According to GGA-PBE, orthorhombic CaCuOS (space group Cmcm, No. 63) has a lattice parameter along the a axis of 3.455 Å, a unit-cell parameter b of 12.64 Å, a c-axis length of 5.718 Å, a ρ of 4.035 g/cm³ and a mean distance to the closest neighbouring atom of 2.189 Å.
According to SCAN, rhombohedral AuBiSeTe (space group R3m, No. 160) (remark: doubtful) has a mean density of states in a window of roughly ±0.2 eV centred on E_F of 0.042 states/eV per atom.
According to DFT-LDA, Nb2MoRu3Si3 (space group Amm2) has a calculated band gap E_g of 0.00 eV.
At the GGA-PBEsol level, SiGe (space group Pm) (+2% biaxial strain in the (001) plane) (remark: doubtful: the gap is so narrow that the bands may be crossed or inverted) shows a calculated direct gap E_g,dir of 0.092 eV.
According to DFT-LDA, hexagonal CoZnO2 (space group P-6m2, No. 187) has an enthalpy of formation of -1.10 eV atom⁻¹.
According to GGA-PBEsol, RuRh3Co2 (space group C2/m) (+1.2% biaxial strain in the (001) plane) has a mean density of states in a window of roughly ±0.2 eV centred on E_F of 1.461 states/eV per atom, a spin polarisation near the Fermi level of -1.27 %, a highest spin magnetic moment among all atomic sites of 1.267 μB and a ⟨σ_∥⟩ (tension positive) of 6.739 GPa.
According to PET-MAD-S 1.6 (machine-learned potential), orthorhombic HfNbN2 (space group Pmma, No. 51) has a ΔE vs. P-6m2 order of 11.80 meV/atom.
At the PBE+D2 level, alpha-Sn (space group Fd-3m, No. 227) shows a calculated band gap E_g of 0.00 eV. Measurements on it find a band gap of 0.0 eV (α, 300 K).
At the r²SCAN level, tetragonal TiVO4 (space group I-4m2, No. 119) (started as Imm2) (remark: doubtful: it includes the strain energy of another functional's geometry) shows a total-energy difference E − E_Pmc21 of -9.13 meV/atom.
According to GGA-PBEsol, cubic YF3 (space group Pm-3m, No. 221) (started as R32) has a cell volume per atom of 20.3 Å3/atom. Measurements on YF3 (Pnma) find a volume of 11.95 Å³/atom (diffraction).
At the GGA-PBE level, monoclinic HgZnGaBi2 (space group P2/m, No. 10) shows a mean density of states in a window of roughly ±0.2 eV centred on E_F of 0.440 states/eV per atom.
According to HSE, α-GeTe has a calculated direct gap E_g,dir of 0.721 eV.